Sr3TeO6 (space group R-3) / GGA-PBE / volume per atom: 15.5 A^3/atom [measured: Sr3TeO6 (P-1): volume 14.36 Å³/atom (296 K, diffraction)]
K4BiBr (space group I4_1/amd, no. 141) / r2SCAN+rVV10 / volume per atom: 45.1 A^3/atom
LiCa2Ag (space group Fm-3m) / GGA-PBE / volume per atom: 27.4 A^3/atom
TlAgPb2F6 (space group P3m1, no. 156) / r²SCAN / volume per atom: 17.7 A^3/atom
Ta5SnSi2 (space group I4/mcm) / r²SCAN / volume per atom: 16.9 A^3/atom
PbAl2GeO6 (space group R-3, no. 148) / r2SCAN+rVV10 / volume per atom: 11.8 A^3/atom
Na4PtO4 (space group C2/m, no. 12) / r²SCAN / volume per atom: 13.0 A^3/atom
Ho3WN4 (space group Pm-3m) / r²SCAN / volume per atom: 13.1 A^3/atom